Computed values

[r2SCAN] Co6PdPt (space group P-6m2): cell volume per atom = 11.9 Å3/atom
[r2SCAN] BN (space group P63mc): cell volume per atom = 5.9 Å3/atom; vs lab value: BN (F-43m): volume 5.91 Å³/atom (diffraction)
[r2SCAN] TaFeSi2 (space group Cmce), spin-unpolarized: cell volume per atom = 12.9 Å3/atom
[r2SCAN+rVV10] CsKAuBi (space group Ama2): cell volume per atom = 39.0 Å3/atom
[r2SCAN+rVV10] FeTa3N6 (space group R-3): cell volume per atom = 11.1 Å3/atom
[r2SCAN+rVV10] Mg3NiSb (space group P2): cell volume per atom = 21.8 Å3/atom
[r2SCAN] zircon-type LuPO4: cell volume per atom = 11.5 Å3/atom; vs lab value: volume 11.44 Å³/atom (298 K, diffraction)
[r2SCAN+rVV10] rock-salt AgBr: cell volume per atom = 23.6 Å3/atom; vs lab value: volume 24.07 Å³/atom (diffraction)
[r2SCAN+rVV10] Bi2NbO5 (space group P21/c): cell volume per atom = 15.1 Å3/atom
[r2SCAN+rVV10] MgZrSe3 (space group R-3): cell volume per atom = 24.0 Å3/atom
[r2SCAN+U] FeOCl (space group Pmmn): cell volume per atom = 17.1 Å3/atom; vs lab value: volume 16.47 Å³/atom (diffraction)
[r2SCAN+rVV10] Mg4SnO5 (space group Cmcm): cell volume per atom = 12.4 Å3/atom